Relaxed structures from a DFT study of Zn on Zr's site in ZrO2 (P42/nmc)

They can include metastable forms and reference structures, such as a clean host or a free molecule. Learned potentials proposed many of the starting structures, and made any amorphous part.

A periodic cell (O40ZnZr19, charge +4), relaxed in r2SCAN with forces of up to 0.28 eV/Å left:
60
Lattice="3.6008 7.2017 -5.2272 3.6008 7.2017 5.2272 7.2017 -3.6008 -5.2272" pbc="T T T"
O 9.831 2.714 -8.078
O 7.99 4.526 -7.686
Zr 9.797 4.494 -6.665
Zr 6.236 4.474 -6.504
O 10.221 2.858 -5.472
O 6.079 6.271 -5.511
O 13.514 10.002 -5.495
O 10.029 6.187 -5.356
O 6.178 2.672 -5.348
O 8.072 4.473 -5.087
O 8.221 1.006 -5.04
O 8.077 8.007 -5.035
O 11.967 7.982 -5.039
Zr 4.365 6.348 -4.026
Zr 11.68 9.841 -3.973
Zr 8.177 -0.786 -3.875
Zr 8.115 2.746 -3.877
Zr 8.196 6.242 -3.949
Zr 8.037 9.818 -3.913
Zr 4.628 2.89 -3.697
Zr 11.645 6.445 -3.688
O 6.303 6.24 -2.993
O 9.928 2.656 -2.878
O 6.319 -0.979 -2.81
O 2.743 2.801 -2.805
O 6.391 2.801 -2.751
O 9.854 9.841 -2.819
O 6.307 10.044 -2.77
O 9.87 6.409 -2.743
O 8.174 11.784 -2.489
O 4.593 0.947 -2.409
O 8.046 0.935 -2.425
O 4.556 4.596 -2.413
O 8.157 4.563 -2.419
O 4.507 8.014 -2.419
O 8.053 8.075 -2.397
O 11.703 8.141 -2.377
Zn 6.28 7.691 -1.831
Zr 6.318 11.885 -1.462
Zr 6.322 0.792 -1.276
Zr 2.702 0.889 -1.346
Zr 2.77 4.535 -1.254
Zr 9.922 8.205 -1.341
Zr 6.374 4.434 -1.23
Zr 9.893 4.667 -1.227
O 6.386 2.576 -0.188
O 2.698 2.686 -0.194
O 6.313 6.216 -0.237
O 9.651 6.54 -0.152
O 6.313 8.806 -0.233
O 7.828 11.582 0.144
O 4.528 4.397 0.184
O 8.109 4.469 0.22
O 0.772 1.038 0.254
O 5.153 8.337 0.444
O 7.53 8.369 0.384
Zr 4.603 6.182 1.245
Zr 8.028 6.235 1.311
O 6.306 6.447 2.396
O 4.448 8.223 2.866

A periodic cell (O40ZnZr19), relaxed in r2SCAN with forces of up to 0.42 eV/Å left:
60
Lattice="3.6008 7.2017 -5.2272 3.6008 7.2017 5.2272 7.2017 -3.6008 -5.2272" pbc="T T T"
O 9.878 2.681 -8.079
O 8.084 4.5 -7.614
Zr 6.293 4.562 -6.542
Zr 9.866 4.577 -6.474
O 6.316 2.741 -5.58
O 9.823 2.716 -5.527
O 6.072 6.392 -5.506
O 9.902 6.422 -5.49
O 13.732 9.974 -5.483
O 8.02 8.156 -5.052
O 8.047 1.025 -5.049
O 4.46 4.36 -5.049
O 8.094 4.627 -5.025
O 11.836 8.149 -5.019
Zr 4.509 2.556 -4.019
Zr 8.087 2.824 -3.967
Zr 11.732 6.315 -3.971
Zr 8.109 -0.616 -3.887
Zr 4.479 6.006 -3.872
Zr 8.069 6.424 -3.897
Zr 8.111 9.9 -3.905
Zr 11.719 9.91 -3.925
O 4.638 8.093 -3.73
O 6.34 10.197 -2.952
O 2.724 2.602 -2.932
O 6.276 2.712 -2.947
O 9.886 2.7 -2.922
O 6.309 6.032 -2.949
O 9.863 6.3 -2.891
O 9.916 9.852 -2.918
O 6.321 -0.957 -2.843
O 4.555 0.891 -2.424
O 8.074 0.95 -2.392
O 8.084 4.433 -2.391
O 4.429 4.455 -2.374
O 11.702 8.032 -2.421
O 8.053 8.104 -2.424
O 8.171 11.785 -2.39
O 4.634 8.074 -2.234
Zr 2.78 0.921 -1.416
Zr 9.84 4.45 -1.405
Zr 9.883 8.052 -1.354
Zr 6.31 0.974 -1.338
Zr 2.627 4.517 -1.299
Zr 6.263 4.578 -1.322
Zn 6.439 8.054 -1.25
Zr 6.352 11.616 -1.319
O 2.439 2.64 -0.302
O 6.302 2.719 -0.284
O 10.171 6.157 -0.277
O 6.262 6.319 -0.25
O 6.287 9.793 -0.293
O 4.421 4.478 0.217
O 8.129 4.481 0.201
O 8.381 7.975 0.245
O 4.243 8.111 0.338
Zr 8.134 6.226 1.294
Zr 4.515 6.296 1.28
O 6.353 6.35 2.324
O 4.507 8.072 2.983

A periodic cell (O96ZnZr47), relaxed in r2SCAN:
144
Lattice="0 -7.2017 10.4544 7.2017 -10.8025 0 7.2017 10.8025 0" pbc="T T T"
O 8.094 -6.118 0.21
O 8.101 -2.661 0.235
O 4.422 0.901 0.201
O 11.78 0.897 0.243
O 8.096 7.917 0.22
O 4.627 -6.367 0.276
O 4.402 -2.632 0.259
O 11.824 -2.637 0.296
O 8.11 0.901 0.257
O 4.393 4.432 0.268
O 8.104 4.463 0.261
Zr 4.503 -4.481 1.271
Zr 11.704 -4.522 1.285
Zr 8.117 -4.386 1.338
Zr 4.477 -0.857 1.327
Zr 8.098 -0.879 1.324
Zr 4.482 2.658 1.338
Zr 8.098 2.675 1.328
Zr 11.715 2.683 1.341
Zr 8.112 -7.801 1.355
Zr 0.914 -1.2 1.362
Zr 11.713 -0.879 1.352
Zr 8.113 6.187 1.352
O 8.237 -9.902 1.478
O 9.928 -7.839 2.3
O 2.699 -4.563 2.326
O 6.315 -4.505 2.316
O 9.901 -4.45 2.331
O 2.729 -1.159 2.308
O 6.276 -0.901 2.328
O 9.903 -0.892 2.338
O 6.283 2.691 2.34
O 9.903 2.676 2.329
O 6.316 6.299 2.337
O 6.312 -8.111 2.386
O 13.517 -0.89 2.395
O 4.454 0.902 2.836
O 4.494 -6.31 2.871
O 8.081 -6.261 2.874
O 4.532 -2.791 2.895
O 0.882 -2.74 2.886
O 8.101 -2.67 2.865
O 11.704 -2.701 2.89
O 8.079 0.893 2.878
O 11.683 0.896 2.882
O 8.101 4.471 2.913
O 4.541 4.578 2.897
O 8.231 -9.906 2.961
Zr 9.934 -6.401 3.942
Zr 2.72 -6.256 3.95
Zr 6.27 -6.294 3.913
Zr 6.304 -2.698 3.913
Zr 9.909 -2.726 3.937
Zr 13.478 -2.713 3.931
Zr 6.229 0.909 3.916
Zr 9.865 0.912 3.93
Zr 6.299 4.513 3.942
Zr 6.249 -9.913 3.97
Zr 2.735 -2.598 3.954
Zn 2.834 0.89 3.997
O 9.902 -4.533 4.947
O 6.38 -0.913 4.925
O 9.918 -0.896 4.947
O 6.351 2.721 4.948
O 9.933 2.71 4.946
O 6.23 -11.744 4.965
O 9.922 -8.173 4.99
O 6.227 -8.068 4.951
O 2.711 -4.461 4.956
O 6.31 -4.496 4.952
O 13.501 -4.499 4.982
O 2.711 -0.836 5.007
O 4.534 -9.909 5.487
O 7.892 -9.912 5.485
O 4.481 -6.268 5.472
O 8.108 -6.331 5.476
O 11.697 -6.323 5.482
O 0.902 -2.687 5.493
O 4.519 -2.664 5.487
O 8.142 -2.717 5.492
O 11.661 -2.72 5.501
O 8.143 0.918 5.506
O 4.708 0.889 5.554
O 8.136 4.52 5.586
Zr 8.119 -11.68 6.506
Zr 4.524 -8.089 6.499
Zr 8.123 -8.14 6.486
Zr 11.671 -8.128 6.512
Zr 4.513 -4.47 6.506
Zr 8.113 -4.52 6.504
Zr 11.681 -4.516 6.516
Zr 8.096 -0.897 6.512
Zr 11.708 -0.91 6.538
Zr 0.901 -4.46 6.569
Zr 4.48 -0.878 6.551
Zr 8.091 2.691 6.562
O 6.315 -4.482 7.55
O 6.313 -11.731 7.571
O 9.89 -11.74 7.6
O 2.726 -8.065 7.564
O 6.323 -8.123 7.553
O 9.886 -8.12 7.584
O 2.732 -4.537 7.57
O 9.893 -4.485 7.564
O 13.471 -4.535 7.579
O 6.309 -0.887 7.567
O 9.894 -0.88 7.568
O 6.271 2.729 7.583
O 4.563 -6.309 8.045
O 8.103 -13.572 8.105
O 4.493 -9.894 8.094
O 8.116 -9.925 8.088
O 8.108 -6.291 8.096
O 11.643 -6.302 8.073
O 4.492 -2.72 8.105
O 8.103 -2.691 8.11
O 11.707 -2.704 8.107
O 4.491 0.894 8.133
O 8.099 0.943 8.109
O 0.894 -6.303 8.288
Zr 2.7 -9.908 9.149
Zr 6.296 -9.874 9.108
Zr 9.897 -9.88 9.146
Zr 2.793 -6.308 9.064
Zr 6.33 -6.301 9.126
Zr 13.408 -6.304 9.09
Zr 6.296 -2.727 9.121
Zr 9.904 -2.721 9.122
Zr 6.303 -13.493 9.156
Zr 9.874 -6.304 9.15
Zr 2.698 -2.701 9.164
Zr 6.304 0.894 9.165
O 6.538 -15.371 10.201
O 9.996 -11.655 10.183
O 6.2 -11.644 10.153
O 6.287 -8.082 10.172
O 9.932 -8.089 10.199
O 2.454 -8.04 10.176
O 2.445 -4.572 10.173
O 6.286 -4.52 10.179
O 9.934 -4.512 10.182
O 6.202 -0.957 10.165
O 10.002 -0.948 10.165
O 6.542 2.762 10.205

A periodic cell (O40ZnZr19, charge +1, atomic moments summing to 0.9 μB), relaxed in r2SCAN with forces of up to 0.38 eV/Å left:
60
Lattice="3.6008 7.2017 -5.2272 3.6008 7.2017 5.2272 7.2017 -3.6008 -5.2272" pbc="T T T"
O 9.912 2.747 -8.053
O 8.067 4.495 -7.619
Zr 6.296 4.557 -6.548
Zr 9.852 4.57 -6.453
O 9.824 2.709 -5.496
O 6.297 2.755 -5.536
O 6.029 6.376 -5.52
O 9.917 6.428 -5.467
O 13.749 10.019 -5.46
O 8.028 1.033 -5.069
O 8.001 8.145 -5.064
O 8.11 4.631 -5.042
O 11.853 8.177 -5.038
Zr 4.571 2.55 -3.987
Zr 8.098 2.826 -3.969
Zr 11.715 6.332 -3.98
Zr 8.104 -0.606 -3.904
Zr 4.469 5.975 -3.894
Zr 8.063 6.426 -3.886
Zr 8.12 9.887 -3.906
Zr 11.734 9.922 -3.909
O 4.767 8.087 -3.609
O 2.732 2.557 -2.996
O 6.297 5.986 -2.969
O 6.34 10.256 -2.981
O 6.287 2.745 -2.908
O 9.886 2.656 -2.894
O 9.857 6.336 -2.866
O 9.921 9.823 -2.886
O 6.345 -1.029 -2.835
O 4.593 0.875 -2.436
O 8.037 0.953 -2.423
O 4.409 4.431 -2.399
O 8.104 4.438 -2.409
O 11.728 8.042 -2.441
O 8.027 8.113 -2.433
O 8.193 11.792 -2.414
O 4.713 8.099 -2.167
Zr 2.781 0.905 -1.45
Zr 9.847 4.477 -1.404
Zr 9.893 8.073 -1.372
Zr 6.339 11.704 -1.388
Zr 6.313 0.976 -1.304
Zr 2.633 4.508 -1.283
Zr 6.264 4.55 -1.339
Zn 6.49 8.042 -1.148
O 6.192 9.801 -0.351
O 2.402 2.625 -0.333
O 6.232 6.298 -0.266
O 6.289 2.712 -0.248
O 10.147 6.165 -0.245
O 4.408 4.463 0.201
O 8.109 4.482 0.191
O 8.315 7.979 0.205
O 7.967 11.52 0.155
O 4.237 8.109 0.336
Zr 8.166 6.214 1.299
Zr 4.524 6.282 1.272
O 6.367 6.367 2.305
O 4.494 8.069 2.971

A periodic cell (O96ZnZr47, charge +1, atomic moments summing to 0.9 μB), relaxed in r2SCAN with forces of up to 0.12 eV/Å left:
144
Lattice="0 -7.2017 10.4544 7.2017 -10.8025 0 7.2017 10.8025 0" pbc="T T T"
O 8.12 -6.105 0.198
O 8.121 -2.666 0.237
O 4.44 0.894 0.191
O 11.8 0.899 0.243
O 8.116 7.896 0.211
O 4.666 -6.387 0.286
O 4.408 -2.634 0.256
O 11.869 -2.623 0.29
O 8.124 0.896 0.252
O 4.412 4.425 0.255
O 8.109 4.456 0.257
Zr 8.124 -7.781 1.345
Zr 4.518 -4.485 1.269
Zr 11.722 -4.528 1.267
Zr 8.117 -4.383 1.345
Zr 4.476 -0.859 1.328
Zr 8.1 -0.883 1.318
Zr 4.484 2.649 1.33
Zr 8.101 2.668 1.323
Zr 0.927 -1.229 1.353
Zr 11.736 -0.871 1.359
Zr 11.73 2.669 1.361
Zr 8.118 6.174 1.357
O 8.389 -9.905 1.61
O 9.94 -7.783 2.284
O 2.709 -4.565 2.337
O 6.323 -4.502 2.324
O 9.916 -4.454 2.33
O 2.738 -1.217 2.296
O 6.275 -0.899 2.341
O 9.912 -0.883 2.33
O 6.283 2.68 2.347
O 9.906 2.662 2.338
O 6.325 6.295 2.338
O 6.351 -8.162 2.395
O 13.558 -0.83 2.4
O 4.429 0.898 2.823
O 4.511 -6.338 2.872
O 8.077 -6.246 2.858
O 0.875 -2.758 2.874
O 4.549 -2.811 2.895
O 8.109 -2.663 2.867
O 11.723 -2.673 2.885
O 8.073 0.885 2.873
O 11.689 0.896 2.895
O 8.106 4.455 2.908
O 4.56 4.593 2.892
O 8.34 -9.906 3.041
Zr 2.729 -6.287 3.946
Zr 6.283 -6.294 3.923
Zr 9.944 -6.348 3.906
Zr 2.742 -2.663 3.924
Zr 6.313 -2.695 3.921
Zr 9.926 -2.708 3.93
Zr 13.489 -2.734 3.94
Zr 6.221 0.898 3.885
Zr 9.861 0.903 3.921
Zr 6.307 4.493 3.945
Zr 6.25 -9.925 4.001
Zn 2.906 0.884 4.157
O 9.885 -4.505 4.946
O 6.318 -0.894 4.948
O 6.255 -11.762 4.982
O 6.259 -8.072 4.967
O 9.908 -8.143 4.963
O 2.702 -4.502 4.961
O 6.317 -4.499 4.957
O 13.507 -4.513 4.987
O 2.695 -0.88 4.98
O 9.924 -0.894 4.955
O 6.293 2.69 4.961
O 9.943 2.691 4.962
O 4.572 -9.918 5.49
O 7.917 -9.92 5.502
O 4.498 -6.285 5.469
O 8.116 -6.322 5.473
O 11.678 -6.312 5.476
O 0.916 -2.71 5.49
O 4.501 -2.69 5.481
O 8.114 -2.693 5.489
O 11.668 -2.724 5.499
O 4.566 0.882 5.503
O 8.136 0.912 5.494
O 8.117 4.491 5.571
Zr 8.103 -11.705 6.513
Zr 4.53 -8.098 6.506
Zr 8.104 -8.132 6.491
Zr 11.685 -8.104 6.522
Zr 4.525 -4.492 6.51
Zr 8.119 -4.508 6.498
Zr 11.686 -4.511 6.522
Zr 8.108 -0.892 6.521
Zr 11.713 -0.92 6.549
Zr 0.913 -4.487 6.573
Zr 4.502 -0.922 6.557
Zr 8.109 2.675 6.568
O 9.895 -11.752 7.576
O 6.316 -11.747 7.585
O 2.736 -8.075 7.573
O 6.323 -8.124 7.57
O 9.889 -8.136 7.561
O 2.746 -4.533 7.574
O 6.323 -4.485 7.556
O 9.899 -4.491 7.568
O 13.472 -4.542 7.585
O 6.318 -0.878 7.571
O 9.899 -0.871 7.575
O 6.28 2.729 7.583
O 4.572 -6.309 8.041
O 8.109 -13.58 8.102
O 4.503 -9.903 8.095
O 8.117 -9.934 8.096
O 8.115 -6.298 8.09
O 11.649 -6.322 8.068
O 4.509 -2.707 8.094
O 8.112 -2.689 8.108
O 11.71 -2.705 8.11
O 4.508 0.893 8.112
O 8.109 0.947 8.105
O 0.908 -6.294 8.262
Zr 6.305 -9.879 9.117
Zr 9.905 -9.875 9.13
Zr 2.804 -6.311 9.059
Zr 6.338 -6.309 9.13
Zr 13.423 -6.307 9.082
Zr 6.308 -2.737 9.128
Zr 9.907 -2.734 9.124
Zr 6.312 -13.499 9.162
Zr 2.712 -9.92 9.154
Zr 9.877 -6.302 9.15
Zr 2.708 -2.699 9.155
Zr 6.31 0.889 9.163
O 6.592 -15.39 10.208
O 6.211 -11.648 10.164
O 10.035 -11.649 10.166
O 6.307 -8.09 10.185
O 9.948 -8.092 10.188
O 2.454 -8.031 10.184
O 2.455 -4.585 10.18
O 6.301 -4.528 10.187
O 9.944 -4.516 10.192
O 6.212 -0.962 10.163
O 10.03 -0.966 10.168
O 6.589 2.776 10.209

A periodic cell (O40ZnZr19, charge +4), relaxed in HSE06 with forces of up to 0.11 eV/Å left:
60
Lattice="3.6008 7.2017 -5.2272 3.6008 7.2017 5.2272 7.2017 -3.6008 -5.2272" pbc="T T T"
O 9.778 2.722 -8.113
O 9.981 6.173 -7.953
O 7.933 4.567 -7.67
Zr 9.689 4.501 -6.645
Zr 6.188 4.545 -6.521
O 5.98 6.325 -5.557
O 13.522 10.005 -5.556
O 10.278 2.857 -5.548
O 6.138 2.717 -5.443
O 10.024 6.17 -5.302
O 8.235 1.104 -5.097
O 8.067 4.507 -5.084
O 11.961 7.947 -5.055
O 8.099 8.012 -5.058
Zr 8.123 -0.625 -3.962
Zr 4.326 6.307 -4.039
Zr 11.657 9.818 -4.024
Zr 8.144 2.801 -3.871
Zr 8.275 6.278 -3.918
Zr 7.939 9.807 -3.885
Zr 4.628 2.91 -3.764
Zr 11.679 6.413 -3.645
O 6.365 6.169 -3.06
O 9.982 2.604 -2.973
O 6.386 2.909 -2.861
O 9.843 9.779 -2.93
O 2.79 2.809 -2.795
O 6.209 10.047 -2.795
O 9.895 6.427 -2.701
O 8.011 1.013 -2.465
O 8.154 11.702 -2.522
O 4.652 0.901 -2.423
O 8.249 4.533 -2.379
O 4.556 4.629 -2.446
O 8.032 8.062 -2.443
O 11.723 8.131 -2.396
O 4.498 7.751 -2.206
Zn 6.357 7.567 -1.72
Zr 6.3 11.9 -1.504
Zr 2.796 0.911 -1.385
Zr 9.934 8.257 -1.404
Zr 6.423 4.39 -1.281
Zr 2.788 4.538 -1.314
Zr 6.352 0.728 -1.247
Zr 9.912 4.739 -1.115
O 6.487 2.565 -0.312
O 6.333 6.171 -0.252
O 2.639 2.676 -0.192
O 9.68 6.634 -0.094
O 6.269 8.767 -0.139
O 4.538 4.333 0.136
O 7.801 11.599 0.116
O 8.138 4.494 0.255
O 7.488 8.373 0.445
O 0.618 1.064 0.582
O 5.157 8.29 0.567
Zr 4.615 6.098 1.166
Zr 8.038 6.26 1.348
O 6.269 6.443 2.371
O 4.483 8.357 3.092

A periodic cell (O40ZnZr19, charge +1, net moment 1 μB), relaxed in HSE06 with forces of up to 0.13 eV/Å left:
60
Lattice="3.6008 7.2017 -5.2272 3.6008 7.2017 5.2272 7.2017 -3.6008 -5.2272" pbc="T T T"
O 9.895 2.694 -8.064
O 8.09 4.509 -7.601
Zr 6.337 4.55 -6.551
Zr 9.888 4.584 -6.464
O 9.804 2.723 -5.507
O 6.311 2.776 -5.498
O 6.036 6.347 -5.529
O 9.921 6.427 -5.457
O 13.767 10.023 -5.485
O 8.039 1.031 -5.027
O 8.113 4.635 -5.015
O 7.985 8.141 -5.036
O 11.827 8.189 -5.003
Zr 8.132 2.838 -3.965
Zr 11.642 6.32 -3.959
Zr 8.124 -0.628 -3.888
Zr 4.665 2.551 -3.925
Zr 4.45 5.961 -3.9
Zr 8.043 6.422 -3.884
Zr 8.139 9.889 -3.906
Zr 11.721 9.91 -3.9
O 4.676 8.07 -3.685
O 6.28 5.997 -2.956
O 6.366 10.26 -3.009
O 6.35 2.749 -2.862
O 9.906 2.651 -2.897
O 9.837 6.33 -2.854
O 9.929 9.836 -2.858
O 6.341 -0.979 -2.828
O 4.621 0.919 -2.395
O 8.066 0.934 -2.389
O 4.409 4.391 -2.39
O 8.109 4.443 -2.379
O 11.723 8.01 -2.399
O 8.053 8.112 -2.429
O 8.227 11.818 -2.4
O 4.646 8.095 -2.251
Zr 2.789 0.904 -1.466
Zr 9.839 4.507 -1.384
Zr 6.37 11.79 -1.421
Zr 6.354 0.971 -1.283
Zr 6.263 4.539 -1.326
Zr 2.635 4.551 -1.267
Zn 6.467 7.936 -1.276
Zr 9.892 8.08 -1.34
O 6.041 9.788 -0.523
O 2.406 2.639 -0.402
O 6.282 2.717 -0.226
O 10.125 6.193 -0.242
O 6.237 6.277 -0.248
O 4.403 4.475 0.215
O 8.13 4.482 0.223
O 8.335 8.011 0.233
O 7.861 11.466 0.175
O 4.204 8.094 0.361
Zr 8.182 6.238 1.298
Zr 4.564 6.293 1.264
O 6.327 9.666 2.037
O 6.392 6.401 2.308
O 4.489 8.096 3.001

A periodic cell (O40ZnZr19), relaxed in HSE06 with forces of up to 0.34 eV/Å left:
60
Lattice="3.6008 7.2017 -5.2272 3.6008 7.2017 5.2272 7.2017 -3.6008 -5.2272" pbc="T T T"
O 9.875 2.677 -8.093
O 8.082 4.506 -7.598
Zr 6.292 4.56 -6.54
Zr 9.855 4.582 -6.469
O 6.317 2.739 -5.594
O 9.816 2.725 -5.54
O 6.072 6.39 -5.516
O 9.903 6.422 -5.501
O 13.735 9.968 -5.496
O 8.052 1.029 -5.035
O 4.461 4.357 -5.037
O 8.094 4.627 -5.014
O 11.835 8.149 -5.008
O 8.015 8.158 -5.037
Zr 4.511 2.553 -4.017
Zr 8.089 2.826 -3.968
Zr 11.73 6.318 -3.973
Zr 8.108 -0.613 -3.89
Zr 4.476 6.001 -3.875
Zr 8.072 6.426 -3.893
Zr 8.111 9.907 -3.906
Zr 11.72 9.908 -3.925
O 4.637 8.091 -3.712
O 6.278 2.706 -2.964
O 6.311 6.012 -2.962
O 6.342 10.213 -2.963
O 6.321 -0.956 -2.852
O 2.723 2.592 -2.945
O 9.886 2.708 -2.935
O 9.866 6.302 -2.898
O 9.917 9.85 -2.935
O 4.554 0.897 -2.415
O 8.075 0.933 -2.384
O 8.087 4.422 -2.379
O 4.424 4.473 -2.365
O 11.703 8.034 -2.407
O 8.072 8.096 -2.422
O 8.172 11.779 -2.376
O 4.616 8.075 -2.26
Zr 2.78 0.924 -1.416
Zr 9.842 4.447 -1.402
Zr 9.889 8.053 -1.352
Zr 6.31 0.972 -1.343
Zr 2.626 4.525 -1.297
Zr 6.262 4.578 -1.328
Zr 6.352 11.608 -1.318
Zn 6.441 8.053 -1.243
O 2.436 2.646 -0.315
O 6.301 2.717 -0.304
O 10.172 6.161 -0.288
O 6.29 9.809 -0.291
O 6.264 6.298 -0.249
O 4.418 4.484 0.228
O 8.134 4.481 0.218
O 8.392 7.975 0.258
O 4.232 8.113 0.356
Zr 8.134 6.225 1.301
Zr 4.512 6.298 1.282
O 6.351 6.353 2.317
O 4.508 8.069 2.999

A periodic cell (O40ZnZr19, charge +4), relaxed in DD-RSH-CAM with forces of up to 0.24 eV/Å left:
60
Lattice="3.6008 7.2017 -5.2272 3.6008 7.2017 5.2272 7.2017 -3.6008 -5.2272" pbc="T T T"
O 9.764 2.717 -8.082
O 9.997 6.18 -7.936
O 7.961 4.624 -7.637
Zr 6.214 4.398 -6.584
Zr 9.704 4.508 -6.62
O 5.954 6.336 -5.646
O 10.289 2.842 -5.54
O 13.486 9.998 -5.549
O 6.12 2.682 -5.443
O 10.009 6.169 -5.295
O 8.254 1.105 -5.064
O 8.079 4.472 -5.08
O 8.098 8.015 -5.09
O 11.969 7.935 -5.033
Zr 8.126 -0.636 -3.96
Zr 4.293 6.317 -4.025
Zr 11.684 9.799 -4.026
Zr 8.151 2.784 -3.855
Zr 8.273 6.255 -3.918
Zr 7.942 9.769 -3.867
Zr 4.636 2.924 -3.771
Zr 11.691 6.399 -3.637
O 6.29 6.29 -3.541
O 9.977 2.641 -2.951
O 6.393 2.905 -2.852
O 9.883 9.885 -2.876
O 2.807 2.805 -2.774
O 6.212 10.035 -2.805
O 9.914 6.396 -2.693
O 8.101 8.084 -2.463
O 8.141 11.719 -2.496
O 4.68 0.907 -2.446
O 8.026 1.011 -2.445
O 4.576 4.638 -2.409
O 11.714 8.117 -2.391
O 8.175 4.623 -2.345
O 4.504 7.708 -2.152
Zn 6.404 7.535 -1.752
Zr 6.303 11.908 -1.494
Zr 2.839 1.005 -1.438
Zr 9.905 8.224 -1.441
Zr 2.797 4.561 -1.291
Zr 6.351 0.707 -1.246
Zr 6.4 4.328 -1.222
Zr 9.905 4.745 -1.104
O 6.493 2.529 -0.276
O 6.327 6.155 -0.298
O 2.654 2.683 -0.185
O 9.66 6.641 -0.095
O 6.234 8.755 -0.114
O 7.798 11.6 0.129
O 4.554 4.324 0.171
O 8.128 4.485 0.289
O 7.444 8.386 0.472
O 0.555 1.076 0.586
O 5.149 8.27 0.603
Zr 4.623 6.102 1.166
Zr 8.036 6.267 1.353
O 6.266 6.46 2.374
O 4.498 8.378 3.13

A periodic cell (O40ZnZr19, charge +1, net moment 1 μB), relaxed in DD-RSH-CAM with forces of up to 0.10 eV/Å left:
60
Lattice="3.6008 7.2017 -5.2272 3.6008 7.2017 5.2272 7.2017 -3.6008 -5.2272" pbc="T T T"
O 9.89 2.662 -8.083
O 8.099 4.52 -7.584
Zr 6.345 4.546 -6.549
Zr 9.888 4.594 -6.457
O 9.789 2.731 -5.526
O 6.311 2.775 -5.502
O 6.045 6.342 -5.535
O 9.923 6.428 -5.463
O 13.766 10.015 -5.508
O 8.044 1.031 -5.009
O 8.114 4.637 -5.001
O 7.982 8.141 -5.022
O 11.81 8.19 -4.984
Zr 8.143 2.839 -3.967
Zr 8.132 -0.629 -3.881
Zr 4.666 2.552 -3.913
Zr 4.444 5.955 -3.909
Zr 11.642 6.319 -3.95
Zr 8.043 6.425 -3.88
Zr 8.144 9.892 -3.911
Zr 11.716 9.91 -3.898
O 4.636 8.065 -3.687
O 6.277 5.998 -2.963
O 6.374 10.263 -3.025
O 6.36 2.741 -2.873
O 9.912 2.651 -2.909
O 9.839 6.32 -2.861
O 9.933 9.847 -2.865
O 6.341 -0.959 -2.831
O 4.623 0.939 -2.378
O 8.082 0.923 -2.372
O 4.416 4.391 -2.387
O 8.111 4.437 -2.366
O 11.711 8.001 -2.379
O 8.075 8.107 -2.426
O 8.232 11.825 -2.392
O 4.629 8.092 -2.26
Zr 2.786 0.907 -1.465
Zr 9.842 4.517 -1.379
Zr 6.386 11.801 -1.435
Zr 6.366 0.972 -1.283
Zr 6.265 4.535 -1.331
Zr 2.63 4.559 -1.267
Zn 6.469 7.916 -1.294
Zr 9.886 8.082 -1.333
O 6.008 9.786 -0.548
O 2.412 2.643 -0.414
O 6.236 6.259 -0.253
O 6.273 2.722 -0.238
O 10.113 6.204 -0.248
O 4.397 4.482 0.222
O 8.144 4.482 0.241
O 8.322 8.018 0.245
O 7.851 11.456 0.178
O 4.197 8.094 0.376
Zr 8.192 6.242 1.301
Zr 4.577 6.294 1.264
O 6.326 9.648 2.017
O 6.398 6.411 2.298
O 4.488 8.095 3.016

A periodic cell (O40ZnZr19), relaxed in DD-RSH-CAM with forces of up to 0.14 eV/Å left:
60
Lattice="3.6008 7.2017 -5.2272 3.6008 7.2017 5.2272 7.2017 -3.6008 -5.2272" pbc="T T T"
O 9.867 2.666 -8.106
O 8.083 4.516 -7.584
Zr 6.292 4.566 -6.534
Zr 9.852 4.59 -6.465
O 6.316 2.738 -5.613
O 9.815 2.728 -5.553
O 6.076 6.393 -5.522
O 9.904 6.428 -5.511
O 13.737 9.966 -5.507
O 8.056 1.031 -5.02
O 4.469 4.357 -5.021
O 8.101 4.631 -5.003
O 11.829 8.145 -4.996
O 8.012 8.16 -5.028
Zr 4.51 2.546 -4.019
Zr 8.093 2.834 -3.97
Zr 11.731 6.316 -3.968
Zr 8.111 -0.612 -3.886
Zr 4.476 6.001 -3.868
Zr 8.077 6.432 -3.895
Zr 8.114 9.909 -3.912
Zr 11.719 9.903 -3.928
O 4.625 8.091 -3.701
O 2.723 2.583 -2.956
O 6.28 2.702 -2.982
O 6.317 6.017 -2.965
O 9.918 9.857 -2.952
O 6.348 10.204 -2.966
O 6.316 -0.947 -2.865
O 9.889 2.713 -2.95
O 9.869 6.295 -2.913
O 4.556 0.901 -2.407
O 8.078 0.925 -2.371
O 8.086 4.419 -2.364
O 4.422 4.48 -2.352
O 11.701 8.03 -2.393
O 8.075 8.091 -2.419
O 8.175 11.775 -2.365
O 4.603 8.074 -2.269
Zr 2.783 0.927 -1.42
Zr 6.311 0.976 -1.352
Zr 9.841 4.443 -1.405
Zr 9.887 8.047 -1.35
Zr 2.621 4.529 -1.293
Zr 6.261 4.579 -1.333
Zr 6.356 11.603 -1.315
Zn 6.435 8.05 -1.246
O 2.436 2.646 -0.322
O 6.298 2.72 -0.321
O 10.17 6.161 -0.299
O 6.265 6.29 -0.251
O 6.292 9.812 -0.298
O 4.411 4.487 0.243
O 8.144 4.478 0.233
O 8.375 7.973 0.258
O 4.244 8.113 0.361
Zr 8.131 6.223 1.304
Zr 4.515 6.302 1.288
O 6.351 6.358 2.31
O 4.507 8.065 3.016
